Computed values

- samarium cobaltite perovskite, (012)-oriented surface, without spin polarization: r2SCAN meta-GGA γ_surf 2.03 J/m^2
- Ac1 Ga1 Ge1 (P6/mmm): r2SCAN meta-GGA E_f -0.75 eV per atom
- ScNiRu (Imma): r2SCAN meta-GGA E_f -0.45 eV per atom
- Li1 N2 P1 (Pna21): r2SCAN meta-GGA V/N 9.3 Å³ per atom [observed: Li1 N2 P1 (I-42d): volume = 9.31 Å³/atom (diffraction)]